First-principles data

Within optB86b-vdW, Pb₆SnSSe₆ (Cm) is found to have a theoretical widest DOS gap near the Fermi level E_F of 0.224 eV and a theoretical occupied-unoccupied gap of 0.224 eV.

Within hybrid DFT (HSE06), Na₄NpO₅ (I4/m) (remark: doubtful) is found to have a theoretical widest DOS gap near the Fermi level E_F of 4.053 eV.

Within HSE12, a neutral Cd vacancy defect in CsLaCdTe₃ (Cmcm) (36-atom cell) is found to have a theoretical widest DOS gap near the Fermi level E_F of 1.973 eV and a theoretical occupied-unoccupied gap of 1.973 eV.

Within hybrid DFT (HSE06), Li replacing Cd in tetragonal Cu₂CdGeSe₄ (1 in 4) is found to have a theoretical widest DOS gap near the Fermi level E_F of 1.051 eV and a theoretical occupied-unoccupied gap of 0.000 eV. In the lab, undoped Cu2CdGeSe4 (tetragonal stannite, I-42m) shows a band gap of 1.2 eV (single crystal, 300 K, optical absorption).

P replacing Se (site 4 of 5) in ordered Hf₀.₈Zr₀.₂SSe (P3m1) (1 in 15) was studied in HSE06+D3(BJ), where its theoretical widest DOS gap near the Fermi level E_F equals 0.850 eV and its theoretical occupied-unoccupied gap equals 0.000 eV.

BSF (P21/m) was studied in HSE06+D3(BJ), where its theoretical widest DOS gap near the Fermi level E_F equals 4.099 eV and its theoretical occupied-unoccupied gap equals 4.099 eV.

Within hybrid DFT (HSE06), Rb₂ScAgF₆ (I4/mmm) is found to have a theoretical widest DOS gap near the Fermi level E_F of 5.159 eV and a theoretical occupied-unoccupied gap of 5.159 eV.

Fe replacing Mn in Ca₂MnSbO₆ (P2₁/m) (1 in 4) was studied in DFT (r2SCAN) (remark: not the ground state), where its theoretical widest DOS gap near the Fermi level E_F equals 0.302 eV and its theoretical occupied-unoccupied gap equals 0.302 eV.

Se replacing S in GeS₂ (P4₂/nmc) (1 in 16) was studied in rVV10, where its theoretical widest DOS gap near the Fermi level E_F equals 0.449 eV and its theoretical occupied-unoccupied gap equals 0.449 eV. In the lab, undoped GeS2 (phase not stated) shows a band gap of 3.4 eV.

Hf replacing Sc in ScVO₄ (C2/c) (1 in 4) was studied in DD-RSH-CAM (remark: doubtful: the run may have ended in a false, metastable or unconverged electronic or spin state), where its theoretical widest DOS gap near the Fermi level E_F equals 2.047 eV, its theoretical occupied-unoccupied gap equals 0.000 eV and its maximum site-projected spin moment equals 0.614 μ_B. When undoped ScVO4 (I41/amd) is measured, the optical gap is 3.49 eV (77 K, lowest band of the luminescence excitation spectrum).

Within DFT-LDA, Mg substituting for Sb in Li3SbS3 (R-3) (1 in 4) is found to have a theoretical widest DOS gap near the Fermi level E_F of 2.083 eV and a theoretical occupied-unoccupied gap of 0.000 eV.

Pb replacing Sn (site 2 of 5) in Sn₇ZnO₈ (Amm2) (1 in 14) was studied in rVV10, where its theoretical widest DOS gap near the Fermi level E_F equals 0.935 eV and its theoretical occupied-unoccupied gap equals 0.935 eV.

A neutral O vacancy defect (3-fold site) in CaHfO₃ (Imma) (30-atom cell) was studied in Hartree-Fock (remark: doubtful), where its theoretical widest DOS gap near the Fermi level E_F equals 8.057 eV.

Within hybrid DFT (HSE06), Ag replacing Hg (site 1 of 3) in ordered Cd₀.₆₂₅Hg₀.₃₇₅Se₀.₅Te₀.₅ (Pm) (1 in 6) (remark: doubtful: a missing or small moment may come from starting with too little spin, or none) is found to have a theoretical widest DOS gap near the Fermi level E_F of 0.594 eV and a theoretical occupied-unoccupied gap of 0.000 eV.

Within DFT (r2SCAN), Ag substituting for Hg in Cd3HgTe4 (Amm2) (1 in 4) is found to have a theoretical widest DOS gap near the Fermi level E_F of 0.709 eV and a theoretical occupied-unoccupied gap of 0.000 eV. In experiments on Cd0.75Hg0.25Te (alloy, F-43m), the optical gap is 1.03 eV (film, electrodeposited, annealed at 300 C, optical absorption).

Neutral antisite In on the As sublattice (next to 4 In) in ordered In₀.₆Al₀.₄P₀.₆As₀.₄ (Imm2) (30-atom cell) was studied in DFT (r2SCAN), where its theoretical widest DOS gap near the Fermi level E_F equals 0.402 eV and its theoretical occupied-unoccupied gap equals 0.000 eV.

A neutral Ag vacancy defect in NaAg₂PS₄ (I-42m) (32-atom cell) was studied in DFT (PBEsol), where its theoretical widest DOS gap near the Fermi level E_F equals 1.635 eV and its theoretical occupied-unoccupied gap equals 0.000 eV.

Te replacing I (site 2 of 3) in ordered ZrI₂.₅Cl₀.₅ (Amm2) (20% Te) was studied in HSE06+D3(BJ) (remark: doubtful: the run may have ended in a false, metastable or unconverged electronic or spin state), where its theoretical widest DOS gap near the Fermi level E_F equals 0.326 eV, its theoretical occupied-unoccupied gap equals 0.000 eV, its net μ_spin per cell equals 0.000 μ_B and its maximum site-projected spin moment equals 0.000 μ_B.

Mg₈PSe₇ (Imma) (middle pair) was studied in hybrid DFT (HSE06), where its theoretical widest DOS gap near the Fermi level E_F equals 1.648 eV, its theoretical occupied-unoccupied gap equals 1.464 eV, its net μ_spin per cell equals 2 μ_B, its maximum site-projected spin moment equals 0.492 μ_B and its defect–defect interaction energy (negative if attractive) equals -0.032 eV.

Within B3PW91, Zn replacing Cr (site 1 of 2) in MnCr₂TiSe₆ (R3) (1 in 6) is found to have a theoretical widest DOS gap near the Fermi level E_F of 0.444 eV, a theoretical occupied-unoccupied gap of 0.000 eV, a net μ_spin per cell of 1 μ_B and a maximum site-projected spin moment of 4.337 μ_B.

An atomically thin sheet of Ca₂PbBr₆ was studied in HSEsol, where its theoretical widest DOS gap near the Fermi level E_F equals 4.409 eV and its theoretical occupied-unoccupied gap equals 4.409 eV.

A neutral Te vacancy defect (site 4 of 8) in ordered Hg₀.₆₂₅Zn₀.₃₇₅Te (P1) (32-atom cell) was studied in hybrid DFT (HSE06), where its theoretical widest DOS gap near the Fermi level E_F equals 1.070 eV and its theoretical occupied-unoccupied gap equals 1.070 eV.

Neutral antisite As on the Bi sublattice (3-fold site) in Bi₄As₂S₃ (P-3m1) (36-atom cell) was studied in HSE06+D3(BJ), where its theoretical widest DOS gap near the Fermi level E_F equals 1.010 eV and its theoretical occupied-unoccupied gap equals 1.010 eV.

Within DD-r2SCANH, a neutral La self-interstitial in LaAgOSe (P4/nmm) (32-atom cell) is found to have a theoretical widest DOS gap near the Fermi level E_F of 2.175 eV, a theoretical occupied-unoccupied gap of 0.000 eV, a net μ_spin per cell of 3 μ_B and a maximum site-projected spin moment of 0.300 μ_B.